First-principles data

Sc2PdAl6 (P-3m1, No. 164) was studied in rSCAN, where its N(E) within ~0.2 eV of E_F equals 0.460 states/eV per atom.
MgHfNiZn (F-43m, No. 216) was studied in PBEsol (remark: without LO-TO splitting), where its highest phonon wavenumber at q = 0 (without LO–TO splitting) equals 284 cm⁻¹.
Within SevenNet-l3i5 (machine-learned potential), Li6AsO5I (F-43m, No. 216) is found to have a formation energy per atom of -1.79 eV atom⁻¹.
Hg3AsClI2 (Pm, No. 6) was studied in PBEsol+SOC, where its average volume per atom equals 32.3 Å3/atom.
Within HSE06, potassium selenide (Fdd2, No. 43) is found to have a calculated smallest direct gap of 2.837 eV.
Within HSE06, TiW2NbC2 (Pm) is found to have a N(E) within ~0.2 eV of E_F of 0.289 states/eV per atom.
Within PET-OMat-S (machine-learned potential), NaAgLiSb (P63mc) (-0.5% biaxial strain in the (0001) plane) is found to have a strain energy per atom of 0.282 meV/atom and an average of the two in-plane principal stresses (tension taken as positive) of -0.406 GPa.
Ba3HfSn2O9 (P-3m1, No. 164) was studied in HSE06, where its calculated E_g equals 4.33 eV.
BaSrMgMoO6 (F-43m) was studied in PBEsol, where its static ε_r equals 32.5.
Ba2SrY (Pmmm, No. 47) was studied in PET-MAD-S 1.6 (machine-learned potential), where its bulk modulus B equals 14 GPa.
ruthenium (R-3m, No. 166) was studied in MS2, where its average volume per atom equals 13.5 Å3/atom. Measurements on Ru (P63/mmc) find a volume of 13.57 Å³/atom (diffraction).
TaNb5N6 (P-62m) was studied in PBEsol, where its c33 equals 667.3 GPa, its c44 equals 215.8 GPa, its Poisson's ratio from the Hill-averaged bulk and shear moduli equals 0.241, its polycrystalline longitudinal elastic wave velocity v_l equals 8.095 km/s, its polycrystalline shear wave velocity equals 4.729 km/s and its Θ_D (elastic) equals 714.4 K.
Within PBEsol+DMFT, InVO2 (R-3m, No. 166) (+1.5% [0001]/[1-100] shear strain) is found to have a largest long-lived d-shell local moment in the paramagnetic state of 1.902 μ_B and a maximum instantaneous local moment of a d shell of 2.136 μ_B.
Within r2SCAN, YRh2Ga3 (P6/mmm, No. 191) is found to have an average volume per atom of 16.9 Å3/atom.
Within HSE03, PtRh (R-3m) is found to have a N(E) within ~0.2 eV of E_F of 1.217 states/eV per atom and an average v_F of 5.466 10⁵ m/s.
ZrAuAl2 (P4/mmm) was studied in PET-OMAD-S (machine-learned potential), where its c44 equals 73.07 GPa, its Poisson's ratio from the Hill-averaged bulk and shear moduli equals 0.282, its polycrystalline longitudinal elastic wave velocity v_l equals 4.905 km/s, its polycrystalline shear wave velocity equals 2.702 km/s and its Θ_D (elastic) equals 347.8 K.
Within PET-MAD-S 1.6 (machine-learned potential), Mg2Cd2Se3S (P1) is found to have a polycrystalline shear wave velocity of 1.971 km/s and a Θ_D (elastic) of 222.5 K.
PtTe (R-3m, No. 166) was studied in rVV10 (remark: without LO-TO splitting), where its highest phonon wavenumber at q = 0 (without LO–TO splitting) equals 161 cm⁻¹. Experiment gives PtTe (R-3m) a highest zone-centre phonon of 185.1 cm⁻¹ (film, Raman).
HfSiC2 (P3m1, No. 156) was studied in PET-OMAD-S+D3(BJ) (machine-learned potential), where its bulk modulus B equals 177 GPa.
bismuth oxytelluride (Fmmm, No. 69) was studied in PBEsol, where its N(E) within ~0.4 eV of E_F equals 0.072 states/eV per atom, its G_H equals 38.49 GPa, its modulus of elasticity (Hill average) equals 99.64 GPa, its highest zone-center phonon frequency of the computed cell equals 434.4 cm⁻¹, its Poisson's ratio from the Hill-averaged bulk and shear moduli equals 0.294 and its polycrystalline longitudinal elastic wave velocity v_l equals 3.700 km/s.
InGa3P2As2 (P3m1, No. 156) was studied in HSE06, where its calculated smallest direct gap equals 1.322 eV.
Th2P2Se (P-3m1) was studied in LDA+SOC, where its c44 equals 52.13 GPa, its Poisson's ratio from the Hill-averaged bulk and shear moduli equals 0.364, its polycrystalline longitudinal elastic wave velocity v_l equals 3.999 km/s, its polycrystalline shear wave velocity equals 1.850 km/s and its Θ_D (elastic) equals 213.5 K.
ZrWSn2Se3S5 (P1, No. 1) was studied in r2SCAN, where its mean Se–neighbor distance (3 nearest neighbors) equals 2.720 angstrom.
Mg5In (P-62m, No. 189) was studied in r2SCAN, where its ρ(300 K) equals 8.1 μΩ-cm.
alpha-Ti (P63/mmc) was studied in HSE06, where its N(E) within ~0.2 eV of E_F equals 0.551 states/eV per atom and its average v_F equals 4.328 10⁵ m/s.
Sn3Si2Ge (Imm2, No. 44) was studied in PBEsol, where its formation energy per atom equals 0.09 eV atom⁻¹.
Within WC, Rb2AlGaSiGe (Cm, No. 8) (remark: doubtful: it includes the strain energy of another functional's geometry) is found to have a formation energy per atom of -0.09 eV atom⁻¹.
Gd4O4SeS (C2/m, No. 12) was studied in r2SCAN, where its average volume per atom equals 17.6 Å3/atom.
Sr3Ca3CoCu2Al3 (Cm) (at 0.5 GPa) was studied in HSE03+SOC, where its calculated E_g equals 0.00 eV.
Ti2HgCl4 (C2/m) (at 1.5 GPa) was studied in rVV10, where its calculated E_g equals 0.21 eV.
ordered Ga0.5Al0.5N (R3m, No. 160) was studied in DD-r²SCANH, where its calculated E_g equals 4.48 eV.
Within r2SCAN, Zr3AuGa5 (P-62m, No. 189) is found to have a formation energy per atom of -0.53 eV atom⁻¹.